## 2H-MoSe2 (P63/mmc)
RPBE results
remark: it relaxed far from the starting structure
a: 3.349 Å
cell parameter along the c axis: 17.489 Å
experiment: a = 3.3, c = 12.8 Å (hexagonal)

## cubic Laves phase HfV₂
vdW-DF-cx results
total magnetic moment per atom: 0.00 μB/atom

## orthorhombic CuSe₃Br (Pmna, No. 53)
LAK results
volume: 27.9 Å^3/atom
experiment: volume 24.80 Å³/atom (diffraction)

## CrB-type ZrNi
r²SCAN results
cohesive energy: 5.63 eV atom⁻¹
experiment: cohesive energy 5.88 eV per atom (B33 (CrB type))

## monoclinic CsLaP₄O₁₂ (P2₁, No. 4)
RPBE results
formation energy: -2.32 eV atom⁻¹

## monoclinic sodium trihydrogen selenite (P2₁/c, No. 14)
GGA-PBE results
formation energy: -1.03 eV atom⁻¹
experiment: formation enthalpy -1316.6 kJ/mol, or -1.1372 eV/atom (single crystal, 298.15 K, solution/reaction calorimetry)

## CsCl-type thallium iodide (Pm3̄m, No. 221)
HSEsol results
formation energy: -0.65 eV atom⁻¹
experiment: TlI (Cmcm): formation enthalpy -123.8 kJ/mol (298 K)

## rock-salt palladium hydride
HSE06+D3 results
compression modulus: 215 GPa
experiment: bulk modulus 187 GPa (polycrystal, X-ray diffraction in a diamond anvil cell)

## rhombohedral antimony telluride
HSE results
a: 4.270 Å
cell parameter along the c axis: 32.392 Å
experiment: a = 4.264, c = 30.458 Å (trigonal, quintuple-layer structure)

## Cr2GaC (P63/mmc)
optB86b-vdW results
isotropic modulus of rigidity: 120 GPa
tensile modulus (isotropic): 294 GPa
isotropic Poisson's ratio: 0.225
single-crystal elastic constant C11: 322 GPa
single-crystal elastic constant C12: 80.7 GPa
single-crystal elastic constant C13: 119 GPa

## orthorhombic barium disilicate (Pnma, No. 62)
revPBE results
calculated bandgap energy: 4.90 eV

## tetragonal CsAuI₃ perovskite
HSE06+D3 results
calculated Eg^dir: 0.85 eV
experiment: optical gap 1.31 eV (distorted perovskite, optical reflectivity)

## hydroxyl topaz (Al₂SiO₄(OH)₂) (Pnma, No. 62)
r²SCAN results
calculated Eg^dir: 6.34 eV

## CaCl2-type calcium bromide (Pnnm, No. 58)
vdW-DF-cx results
calculated Eg^dir: 4.56 eV

## bixbyite indium oxide
SCAN results
volume: 13.0 Å^3/atom
experiment: volume 12.94 Å³/atom (diffraction)

## cubic sodium iodide (Fm3̄m, No. 225)
r2SCAN+D3 results
compression modulus: 19 GPa
experiment: bulk modulus 15.1 GPa (piston volume)